* AlBr2I in P-1, at 6 GPa: HSE06+D3 (remark: without LO-TO splitting) highest-frequency Γ mode without LO–TO splitting 452 1/cm
* LaGaAl in P-6m2: PET-OMat-S (machine-learned potential) lowest Γ-point phonon frequency excluding acoustic modes (imaginary reported as negative) 80.39 1/cm
* TiNiSi4 in P4/mmm: DFT (r2SCAN) average volume per atom 14.6 Å³ per atom
* TiMo2Al2 in P4/mbm: HSEsol+SOC electronic density of states near the Fermi level (within about 0.2 eV) 0.153 states/eV per atom
* MgZn2Cd4O7 in Imm2: DFT (PBEsol) compression modulus 116 GPa
* CsRbLiGaH6 in P3m1: DFT (PBEsol) static dielectric constant κ 9.0
* Ag4PbSiS6 in Cm: DFT (r2SCAN) E_f -0.33 eV atom⁻¹
* WO2 in Fm-3m, +1% biaxial strain in the (001) plane: DFT (PBEsol) (remark: without LO-TO splitting) highest-frequency Γ mode without LO–TO splitting 579 1/cm
* Li2H6PtO6 in P-3, -2.25% biaxial strain in the (0001) plane: QSGW theoretical band-gap energy 6.55 eV
* BeZn3Se2STe in Cm: hybrid DFT (HSE06) theoretical direct band gap 2.382 eV
* Li2ZrI6 in R-3: PET-OMAD-S+D3(BJ) (machine-learned potential) compression modulus 20 GPa
* PdCu4 in I4/m, +1.5% uniaxial strain along [001]: vdW-DF-C09 electronic density of states near the Fermi level (within about 0.2 eV) 0.310 states/eV per atom, energy difference ΔE with respect to the unstrained lattice 0.608 meV atom⁻¹, uniaxial stress σ (positive in tension) 1.040 GPa
* V4S5Te3 in P3m1: DFT-LDA electronic density of states near the Fermi level (within about 0.4 eV) 0.838 states/eV per atom, electron spin polarization in an energy window around EF 34.99 %, largest local magnetic moment (spin contribution) 1.089 μ_B
* Os3As2 in P-3m1: DFT (r2SCAN) (remark: without LO-TO splitting) highest-frequency Γ mode without LO–TO splitting 277 1/cm
* InSb in I4/m: hybrid DFT (HSE06) theoretical band-gap energy 0.00 eV; vs measured: InSb (F-43m): band gap 0.16 eV
* In2GaAlP3Sb in Cm, -2% biaxial strain in the (001) plane: hybrid DFT (HSE06) lowest Γ-point phonon frequency excluding acoustic modes (imaginary reported as negative) 60.47 1/cm
* Mn2CoGa in F-43m, +3.6% biaxial strain in the (001) plane: DFT (r2SCAN) lowest Γ-point phonon frequency excluding acoustic modes (imaginary reported as negative) 163.2 1/cm
* tetragonal SiS2 in I-42d, -0.8% biaxial strain in the (100) plane: MACE-MPA-0 (machine-learned potential) energy difference ΔE with respect to the unstrained lattice 0.658 meV atom⁻¹, average in-plane stress (σxx + σyy)/2 (tensile > 0) -0.578 GPa
* delafossite CuInO2 in R-3m: PBEsol+D3(BJ) theoretical band-gap energy 0.42 eV
* WMoPt2 in P4/mmm: PET-OMat-S (machine-learned potential) lowest Γ-point phonon frequency excluding acoustic modes (imaginary reported as negative) 88.35 1/cm
* Na2AgNbO4 in I-42m: hybrid DFT (HSE06) theoretical direct band gap 3.784 eV, harmonic mean of the directional hole effective masses 2.039 m0
* AlIn3O4 in Amm2: RPA@r²SCAN mixing energy relative to InO and AlO in the I4/mmm structure -19.84 meV atom⁻¹
* Ti2PdSi2 in Immm: PET-OMat-S (machine-learned potential) compression modulus 150 GPa
* Ti4WRu3 in P4/mmm: DFT (PBEsol) second-order elastic constant C33 390.1 GPa, second-order elastic constant C44 92.28 GPa, ν_VRH 0.303, vL (polycrystal) 6.111 km/s, polycrystalline shear wave velocity 3.248 km/s, Debye temperature (elastic) 443.3 K
* HgZn3SeS3 in Pmm2: DFT (r2SCAN) effective mass of electrons 0.14 m0
* HfScCu in I4mm: AM05+SOC theoretical band-gap energy 0.00 eV
* α-Bi2O3: DFT (PBEsol) mean high-frequency relative permittivity 6.868, n∞ (orientational average) 2.621; vs measured: refractive index 2.43 (α, at 589 nm)
* RbPtO6Br in P312, on the lattice of RbPtO6I: CAM-B3LYP theoretical direct band gap 5.743 eV
* L12 TiPt3 in Pm-3m, at 12 GPa: DFT (PBEsol) electronic density of states near the Fermi level (within about 0.2 eV) 0.417 states/eV per atom, mean magnitude of the group velocity on the Fermi surface 2.703 10⁵ m/s
* MgCd3SeTe3 in Pm: DFT (r2SCAN) E_f -0.74 eV atom⁻¹
* CaAuZn3 in I4mm: HSE12s theoretical band-gap energy 0.00 eV
* CuInSn in P6_3mc, on the lattice of AuInSn: DFT (PBEsol) (ρλ)_c 10.99 10⁻¹⁶ Ω m²